{"formula": "CrSe2", "case": "freestanding sheet", "xc": "HSE", "computed E_gap [eV]": 0.00}
{"formula": "Ge4Se3S", "case": "freestanding sheet", "xc": "HSE", "computed E_gap [eV]": 1.76}
{"formula": "hexagonal GeO2", "experiment": "band gap = 6.6 eV (hexagonal, quartz type)", "xc": "HSE", "computed E_gap [eV]": 4.90}
{"formula": "Y3AlN4", "sg": "R-3m", "case": "(11-20) surface, 8.3 Å film", "xc": "r²SCAN", "computed E_gap [eV]": 0.88}
{"formula": "2H-SnS2", "case": "freestanding sheet, 4 layers", "experiment": "SnS2 (P-3m1): band gap = 2.27 eV (monolayer)", "xc": "r2SCAN+rVV10", "computed E_gap [eV]": 1.85}
{"formula": "fluorite CaF2", "case": "(111) slab, 9.2 Å film", "experiment": "bulk CaF2 (Fm-3m): band gap = 11.8 eV (indirect)", "xc": "GGA-PBEsol", "computed E_gap [eV]": 6.91}
{"formula": "CdO", "sg": "F-43m", "case": "(110) slab, 5.5 Å film", "experiment": "bulk CdO (Fm-3m): band gap = 0.84 eV (100 K, thermoreflectance)", "xc": "RPBE+D3", "computed E_gap [eV]": 0.87}
{"formula": "TaVP2", "sg": "Imm2", "case": "(100) slab, 4.8 Å film", "xc": "GGA-PBEsol", "computed E_gap [eV]": 0.00}
{"formula": "SnCu", "case": "slab model of the (10-10) surface, about 7 Å thick, with Au for the outermost Sn", "xc": "GGA-PBEsol", "computed E_gap [eV]": 0.00}
{"formula": "Ru", "case": "(001) film, about 9 Å thick", "xc": "GGA-PBEsol", "computed E_gap [eV]": 0.00}
{"formula": "Mg2SnSiN4", "sg": "I-4", "case": "(100) slab, 11.8 Å film", "xc": "GGA-PBEsol", "computed E_gap [eV]": 0.00}
{"formula": "GaAl4P5", "sg": "I-4", "case": "(100) surface, 17.3 Å film", "xc": "HSE06@PBE", "computed E_gap [eV]": 1.53}
{"formula": "Cu2O", "sg": "Pn-3m", "experiment": "band gap = 2.1 eV (298 K)", "xc": "GGA-PBE", "computed E_gap [eV]": 0.61}
{"formula": "GaAlO3", "sg": "R-3", "case": "(0001) slab, 13.4 Å film", "experiment": "GaAlO3 (alloy, R-3c): band gap = 6.45 eV (film, XPS energy-loss onset)", "xc": "HSE06@PBE", "computed E_gap [eV]": 5.27}
{"formula": "InGaSbAs", "sg": "Pm", "xc": "HSE06+D3(BJ)", "remark": "doubtful: the step to a band edge, which was taken from another method's bands, may not hold here", "computed E_gap [eV]": 0.00}
{"formula": "SrSnSe2", "sg": "R-3m", "case": "(11-20) slab, 8.8 Å film", "xc": "HSE06@PBE", "computed E_gap [eV]": 2.12}
{"formula": "PdNiSi2", "sg": "Pmn2_1", "case": "(100) slab, 10.2 Å film", "xc": "GGA-PBE", "computed E_gap [eV]": 0.00}
{"formula": "WCo", "sg": "P-6m2", "case": "(11-20) surface, 8.1 Å film", "xc": "GGA-PBEsol", "computed E_gap [eV]": 0.00}
{"formula": "Sn4SeS3", "sg": "Pm", "case": "sheet, 1 layer", "experiment": "SnS0.75Se0.25 (alloy, orthorhombic, Pnma): smallest direct gap = 1.2 eV (film, UV-Vis transmission)", "xc": "HSE06@PBE", "computed E_gap [eV]": 1.41}
{"formula": "LiAlPI", "sg": "R3m", "case": "(11-20) surface, 4.2 Å film", "xc": "vdW-DF-cx", "remark": "doubtful: the cells may differ in a second way, such as a distortion that only some of them made, so their differences needn't come from the stated change", "computed E_gap [eV]": 2.52}
{"formula": "GaSb", "case": "(110) film, about 9 Å thick", "xc": "HSE06@PBE", "computed E_gap [eV]": 1.04}
{"formula": "SnO", "sg": "Pmn2_1", "experiment": "SnO (P4/nmm): band gap = 0.7 eV", "xc": "r2SCAN+rVV10", "computed E_gap [eV]": 1.66}
{"formula": "Ag2AlGaAs2I2", "sg": "C2", "xc": "HSE06@PBE", "computed E_gap [eV]": 1.37}
{"formula": "W3Ni", "sg": "Pm-3m", "case": "(111) slab, 11.2 Å film", "xc": "GGA-PBE", "computed E_gap [eV]": 0.00}
{"formula": "ZnTe", "case": "(10-10) film, about 11 Å thick, with O for the outermost Te", "xc": "HSE06@PBE", "computed E_gap [eV]": 1.28}
{"formula": "GaTe", "case": "freestanding sheet", "xc": "GGA-PBEsol", "computed E_gap [eV]": 1.03}
{"formula": "SiSSe", "sg": "P3m1", "xc": "r2SCAN+D3(BJ)", "computed E_gap [eV]": 1.01}
{"formula": "MnFeNi6", "sg": "P4/mmm", "xc": "PBE+rVV10L", "computed E_gap [eV]": 0.00}
{"formula": "Na2HgO2", "sg": "I4/mmm", "xc": "HSE06@PBE", "computed E_gap [eV]": 3.22}
{"formula": "Heusler TiCo2Sn", "case": "(110) slab, 4.3 Å film", "xc": "GGA-PBE", "computed E_gap [eV]": 0.00}
{"formula": "WHfSe4", "sg": "Cm", "case": "freestanding sheet, 2 layers", "xc": "rev-vdW-DF2", "computed E_gap [eV]": 0.00}
{"formula": "lonsdaleite (C)", "case": "(10-11) slab, 4.8 Å film, hydrogen-capped", "experiment": "bulk C (diamond, Fd-3m): band gap = 5.3 eV (0 K)", "xc": "GLLB-SC", "computed E_gap [eV]": 6.34}